OsTh3H4O4 in P4/mmm, tetragonal by r2SCAN+rVV10 → bulk modulus B 175 GPa
monoclinic AgSbS2 in C2/c, monoclinic by r2SCAN → bulk modulus B 26 GPa
V2CaO6 in Pbcn, orthorhombic by r2SCAN+rVV10 → bulk modulus B 118 GPa [measured: V2CaO6 (C2/m): bulk modulus 49.1 GPa (powder, high-pressure synchrotron X-ray diffraction)]
MnLiAs in P4/nmm, tetragonal by r2SCAN+rVV10 → bulk modulus B 45 GPa
Na2FeAlMo2O10 in P-1 by r2SCAN+U → bulk modulus B 114 GPa
BiIn2V9 in P-3c1, trigonal by r2SCAN → bulk modulus B 106 GPa
Fe2Zn7O10 in R3m, rhombohedral by r2SCAN+U → bulk modulus B 162 GPa
CrMoTi2B8 in R3m, rhombohedral by r2SCAN → bulk modulus B 264 GPa
ZrNb2MoAs4 in Pm by r2SCAN → bulk modulus B 140 GPa
NiCr3Si4 in R3, rhombohedral by r2SCAN → bulk modulus B 154 GPa
CrOF in Pmn21, orthorhombic by r2SCAN+U → bulk modulus B 174 GPa
GaNb5Sb2 in I4/mcm, tetragonal by r2SCAN → bulk modulus B 174 GPa
ScMnF7 in Imma, orthorhombic by r2SCAN+U → bulk modulus B 28 GPa
cubic Cs3Sb in Fm-3m, cubic by r2SCAN+rVV10 → bulk modulus B 13 GPa
Fe3Nb3H in Fd-3m, cubic by r2SCAN → bulk modulus B 168 GPa
V2Fe4CaO12 in P63/mmc, hexagonal by r2SCAN+U → bulk modulus B 134 GPa
TiSe2 in R3m, rhombohedral by r2SCAN+rVV10 → bulk modulus B 38 GPa
LiNiMo2N4 in Pbcm by PBEsol → bulk modulus B 233 GPa
Cu3Y2 in Cmcm, orthorhombic by r2SCAN → bulk modulus B 77 GPa
Al2MgSe4 in Cmmm, orthorhombic by r2SCAN+rVV10 → bulk modulus B 60 GPa
TaCo7O12 in P1, triclinic by r2SCAN+U → bulk modulus B 200 GPa
Rh7Fe3O15 in P63/mcm, hexagonal by r2SCAN+U → bulk modulus B 175 GPa
Pa2SiC2 in I4/mmm, tetragonal by PBEsol → bulk modulus B 175 GPa
SiP2O7 in R-3 by r2SCAN → bulk modulus B 95 GPa